Computed values

| crystal | space group | system | theory | remark | result | lab value |
|---|---|---|---|---|---|---|
| Cu2ZnSnS4 | I-4, #82 | -1% [001] uniaxial strain | PET-OMat-S (machine-learned potential) | - | strain energy 0.280 meV atom⁻¹; σ_uniaxial (tensile > 0) -0.448 GPa | - |
| TiN | - | +0.75% [110] uniaxial strain | PBEsol | - | calculated band gap 0.00 eV | unstrained TiN (rock-salt (B1), Fm-3m): band gap = 0 eV (a metal, no gap) |
| LiZnPO4 | I-4 | - | PET-OMat-S (machine-learned potential) | - | bulk modulus 62 GPa | - |
| Sn2CSi5 | Cmm2, #35 | - | r²SCAN | - | E_form 0.35 eV/atom | - |
| Ga2PAs | Cm | +2.4% biaxial strain in the (010) plane | PBEsol | - | V/N 22.4 Å^3/atom | - |
| KCoVF6 | C2/c, #15 | - | PBE+U | - | total magnetic moment per atom 0.00 μ_B/atom | - |
| HfTa2N3 | P2/m, #10 | - | PBE | - | E_form -1.16 eV/atom | - |
| LiNbO3-type LiTaO3 | - | starting from the R3c structure | MACE-MPA-0 (machine-learned potential) | - | V/N 10.9 Å^3/atom | volume = 10.56 Å³/atom (diffraction) |
| Y2InGaO6 | P-3m1, #164 | - | MACE-MPA-0 (machine-learned potential) | - | frequency of the lowest Γ-point optical mode (negative values denote imaginary frequencies) -179.7 cm⁻¹ | - |
| BaMgAsCl | P4/nmm, #129 | - | MACE-MPA-0 (machine-learned potential) | - | V/N 28.9 Å^3/atom | - |
| In3NPAs | P3m1, #156 | - | LDA | without LO-TO splitting | highest optical phonon frequency at Γ 500 cm⁻¹ | - |
| AlAs | - | - | PBEsol | - | V/N 22.9 Å^3/atom | volume = 22.67 Å³/atom (diffraction) |
| NbW3Si8 | Immm, #71 | - | PBE | doubtful: the average over energy may be far from the value at the Fermi level itself, and can even change the other way | density of electronic states g(E) within roughly 0.4 eV on either side of the Fermi level 0.238 states/eV per atom | - |
| CsFeS2 | Immm, #71 | +0.5% [010] uniaxial strain | PBE | doubtful: it relaxed to a cell whose proportions differ from the given one's by over 8% | total magnetic moment per atom 0.00 μ_B/atom | - |
| InGaO3 | R3c, #161 | - | PBE | without LO-TO splitting | highest optical phonon frequency at Γ 604 cm⁻¹ | - |
| tetragonal YC2 | - | under biaxial strain of +3% in the (100) plane | MACE-MPA-0 (machine-learned potential) | - | strain energy 22.37 meV atom⁻¹; mean in-plane normal stress in the tension-positive convention 7.981 GPa | - |
| SrNb2O6 | P4/mmm, #123 | under biaxial strain of +2.25% in the (001) plane, other dimensions fixed | PBEsol | doubtful | electron band mass 0.40 m_e | - |
| rocksalt HfN | Fm-3m, #225 | - | LDA | - | density of electronic states g(E) within roughly 0.2 eV on either side of the Fermi level 0.296 states/eV per atom; ⟨vF⟩ 11.12 10⁵ m/s; Voigt–Reuss–Hill shear modulus 181.0 GPa; E_VRH 454.4 GPa; second-order elastic constant C11 694.2 GPa; second-order elastic constant C12 117.3 GPa | shear modulus = 174 GPa (rock salt), Young's modulus = 498 GPa (rock salt, orientation average from single-crystal elastic constants), C11 = 679 GPa (rock salt), C12 = 119 GPa (rock salt) |
| BaSr2Ti3O9 | Cmmm, #65 | - | PBE | doubtful | reciprocal of the direction-averaged inverse hole effective mass 1.160 m_e | - |
| GeSiN2O | P21, #4 | under biaxial strain of +2.4% in the (001) plane | PBEsol | - | V/N 13.4 Å^3/atom | - |
| Li4PCl | R-3m, #166 | under biaxial strain of -1.5% in the (0001) plane | PBEsol | - | strain along the (0001) plane normal 0.595 % | - |
| GeSn2ZnO4 | P4mm, #99 | - | rev-vdW-DF2 | - | E_form -1.29 eV/atom | - |
| YScIn2N4 | R-3m, #166 | ordering with R-3m symmetry, 33% of pairs unlike | PET-MAD-S 1.6 (machine-learned potential) | - | Voigt–Reuss–Hill shear modulus 109.8 GPa; E_VRH 272.6 GPa; maximum phonon frequency at Γ (simulation cell) 614.9 cm⁻¹; relative energy E_rel (reference: R3m ordering) 0.066 meV atom⁻¹ | - |
| ordered ZnS0.5Se0.5 | P3m1, #156 | - | GW (G0W0 from PBE) | - | calculated band gap 2.83 eV | - |
| Cd4SnGeSi2N8 | P1, #1 | lattice fixed to that of Zn4SnGeSi2N8 | HSE06@PBE | - | calculated smallest direct gap 2.997 eV | - |
| columbite-type SnO2 | - | - | PBE | without LO-TO splitting | highest optical phonon frequency at Γ 687 cm⁻¹ | SnO2 (P42/mnm): highest zone-centre phonon = 781 cm⁻¹ (Raman) |
| Hg3SnSe2Te2 | Pmmm, #47 | - | PBEsol | - | E_form -0.17 eV/atom | - |
| cubic CaSnO3 | - | - | PBEsol | - | V/N 13.0 Å^3/atom | volume = 10.97 Å³/atom (diffraction) |
| ordered Sn0.3Ge0.1Si0.6 | R3m, #160 | - | PBEsol | - | lattice constant a 4.088 Å; lattice parameter c 50.37 Å; density ρ 4.080 g/cm^3; nearest-neighbor distance averaged over all atoms 2.447 Å | - |
| Fe2OSeI2 | P4mm, #99 | - | PBE | - | E_form -0.38 eV/atom | - |
| Ge3SSeTe | P3m1, #156 | - | PBE | doubtful: the gap is so narrow that the bands may be inverted | reciprocal of the direction-averaged inverse hole effective mass 0.107 m_e | - |
| GaAl2N3 | P63mc, #186 | - | GLLB-SC | - | electron band mass 0.27 m_e | - |